[GGA-PBE] BaMgGe (No. 129), (100) surface, d_slab = 4.6 Å (remark: doubtful: it includes the strain energy of another functional's geometry): surface formation energy = 0.5 J m⁻²
[GGA-PBE] ZrTaSi2 (No. 166), neutral interstitial hydrogen atom, 28-atom host supercell, chemical potentials taken from the elemental phases: E_f = 0.5 eV
[GGA-PBEsol] Co3Pd2 (C2/m): net magnetic moment μ = 1.2 μB/atom
[GGA-PBE] ordered MoSe0.25S0.75Te, nanosheet (remark: doubtful: the cell and its end members may not have kept one structure): alloy formation energy referenced to the corresponding MoSTe and MoSeTe sheets = -2.084 meV/atom
[GGA-PBEsol] PdNiGe2 (Pmn21), (100) surface, 7.0 Å film: surface formation energy = 1.5 J m⁻²
[GGA-PBE] LaAuO2 (No. 166), (11-20) surface, d_slab = 5.8 Å: surface formation energy = 0.7 J m⁻²
[LDA] ordered Al0.75Ga0.25N (No. 221): mean atomic volume = 8 Å3/atom
[PW91] Sn2Ge2Se5O3, sheet (remark: doubtful: it includes the strain energy of another functional's geometry): alloy formation energy referenced to the corresponding SnGeO4 and SnGeSe4 sheets = 175.9 meV/atom
[GGA-PBEsol] GaAlN2 (P3m1), O substituting for N (site 3 of 6), 1 in 24 (remark: doubtful): ΔE_sub = -0.5 eV
[GGA-PBEsol] Cd2SeTe (R3m), neutral Cd-on-Te antisite, 28-atom cell: average outward displacement of the defect's nearest neighbors = -0.041 Å, maximum atomic displacement in the host lattice = 0.337 Å
[SevenNet-l3i5 (machine-learned potential)] alpha-gallium sesquioxide (No. 167), (0001) surface, d_slab = 9.0 Å: surface formation energy = 0.8 J m⁻²
[GGA-PBE] Mg3ZnO4 (P-43m): maximum zone-centre vibrational frequency of the computational cell = 517.0 1/cm, excess enthalpy over a mechanical mixture of F-43m ZnO and F-43m MgO = -10.59 meV/atom
[SevenNet-0 (machine-learned potential)] SnSiO4 (P-421m), (001) surface, 11.9 Å film: surface formation energy = 2.0 J m⁻²
[PBE+D3(BJ)] TiS2 (titanium disulphide) (No. 164), nanosheet, 5 layers thick: cleavage energy Ecl = 0.6 J m⁻²
[PBE+D4] wurtzite boron monophosphide (No. 186), (11-20) surface, d_slab = 11.2 Å: surface formation energy = 2.1 J m⁻²
[GGA-PBE] CuPt-ordered In0.5Al0.5P (No. 160), (11-20) surface, d_slab = 8.0 Å: computed energy gap = 1.5 eV; vs experiment: In0.5Al0.5P (alloy, F-43m): smallest direct gap 2.61 eV (film, 6e+17 carriers per cm³, p-type cladding layer in laser structure, photoreflectance)
[MACE-MPA-0 (machine-learned potential)] Co4PdPtNi8 (No. 10): bulk modulus K = 205 GPa
[GGA-PBE] Ru2Pt2NiAl5 (No. 99), (110) surface, d_slab = 8.7 Å: surface formation energy = 1.5 J m⁻²
[GFN1-xTB (tight binding)] ordered Sn0.5Ge0.5 (No. 119): mean atomic volume = 28 Å3/atom
[GGA-PBE] MgBe3O4 (No. 156), (11-20) surface, d_slab = 7.2 Å: E_vac − E_VBM = 6.0 eV
[GGA-PBE] CdZnSeTe (R3m), (11-20) surface, 8.8 Å film: mean nearest-neighbour (NN) spacing = 2.543 Å, z_max − z_min of the slab's atomic positions = 7.001 Å, shortest interatomic distance = 2.416 Å
[HSE06] 1T-hafnium(IV) sulfide (No. 164), nanosheet, 4 layers thick: computed energy gap = 1.9 eV; vs experiment: HfS2 (P-3m1): band gap 1.96 eV (n-type)
[MACE-MPA-0+D3(BJ) (machine-learned potential)] BaSrZr2O6 (P4/mmm): mean atomic volume = 15 Å3/atom
[GGA-PBEsol] hexagonal diamond elemental tin, (10-10) surface, d_slab = 11.9 Å, hydrogen termination: E_vac − E_VBM = 4.4 eV
[GGA-PBE] TlBiS2 (thallium bismuth disulfide) (No. 166), neutral bismuth antisite on the thallium site, 28-atom host supercell: average outward displacement of the defect's nearest neighbors = -0.233 Å, maximum atomic displacement in the host lattice = 0.246 Å
[r²SCAN] Ti3MoSi2C6 (No. 5): mean atomic volume = 12 Å3/atom
[PET-OMAD-S (machine-learned potential)] SnSi4C3Ge2 (No. 8), gallium-for-silicon substitution (site 4 of 4), 1 of 12 replaced: ΔE_sub = 0.2 eV
[GGA-PBE] GeSi5C5Sn (P3m1): mean density of states in a window of roughly ±0.4 eV centred on EF = 0.140 states/eV per atom
[GGA-PBE] rock-salt TiN (Fm-3m), (110) surface, 7.5 Å film: electron work function = 3.1 eV; vs experiment: TiN (Fm-3m): work function 3.74 eV
[HSEsol] NaCrSe2 (No. 166), (11-20) surface, d_slab = 7.6 Å: maximum spin magnetic moment on a single atom = 3.337 μ_B
[r²SCAN] GaSb (gallium(III) antimonide) (No. 156): lattice constant a = 4.321 Å, c = 7.129 Å
[PET-OMat-S (machine-learned potential)] chalcostibite copper antimony disulphide (No. 62): mean atomic volume = 21 Å3/atom; vs experiment: volume 20.69 Å³/atom (diffraction)